Compound	Space group	System	Theory	Result	experiment
fcc Co	-	ferromagnetic configuration	GGA-PBE	net spin moment 1.59 Bohr magnetons per atom	Co (fcc, Fm-3m): saturation moment per atom = 1.7 μB (bulk phase value)
L10 PtNi	P4/mmm, tetragonal	-	revPBE	density of states N(E) averaged over approximately E_F ± 0.2 eV 1.391 states/eV per atom; mean carrier speed at the Fermi energy 3.267 10⁵ m/s; spin polarisation in the vicinity of the Fermi level -57.53 %; maximum site-projected spin moment 0.746 Bohr magnetons	Ni0.5Pt0.5 (alloy, Fm-3m): ordered moment = 0.28 μB (for Ni, magnetic diffuse neutron scattering)